[PET-OMAD-S (machine-learned potential)] orthorhombic Ti2MoVSi4 in Pmm2, (010)-plane biaxial strain: +3%, cell clamped out of plane: ΔE vs. the undeformed cell = 22.50 meV atom⁻¹, average in-plane normal stress (+ tensile, − compressive) = 8.022 GPa
[PBE+U] cubic BiCo3F12 in Im-3m: atomic volume = 16.4 Å3/atom
[DFT (PBE)] tetragonal Ba2HfMnO6 in P4/mmm (remark: not the ground state): density = 7.449 g/cc, mean distance to the closest neighbouring atom = 2.158 Å, lattice constant a = 5.702 Å, lattice parameter c = 4.142 Å, avg. NN distance at the Hf site (6 neighbors) = 2.090 Å
[DFT (PBE)] rutile FeF2 in P42/mnm (remark: not the ground state): largest atomic spin magnetic moment = 3.680 μ_B [experiment: ordered moment = 3.93 μB (rutile, single crystal, for Fe, high-energy nonresonant magnetic x-ray diffraction)]
[PBE0@PBE] InAl2N3 in Cc, +1.5% biaxial strain in the (010) plane, other dimensions held: calculated energy gap = 3.71 eV
[vdW-DF-cx] CdBeSSe in P3m1: E_f = -0.63 eV atom⁻¹
[DFT (PBEsol)] tetragonal ScBiO2Te in I4mm (remark: without LO-TO splitting): highest phonon wavenumber at q = 0 (without LO–TO splitting) = 476 1/cm
[PBEsol+D3] InAlNSb in P3m1, +4.5% shear strain between [11-20] and [1-100]: calculated energy gap = 0.00 eV
[DFT (PBE)] tetragonal Ba2TiPbO6 in P4/mmm, 5 GPa (remark: doubtful): calculated minimum direct band gap = 0.565 eV
[DFT (PBEsol)] Pb3ZrTi2O9 in Pm, -1% uniaxial strain along [010]: first-shell Zr bond distance (max.) = 2.107 Å, mean transverse normal strain = 0.583 %
[TPSS] rhombohedral Zn2HfGeO6 in R-3, with the lattice vectors of Zn2HfSnO6: calculated minimum direct band gap = 2.533 eV
[WC] AgF, two-dimensional crystal (remark: doubtful): WF = 7.60 eV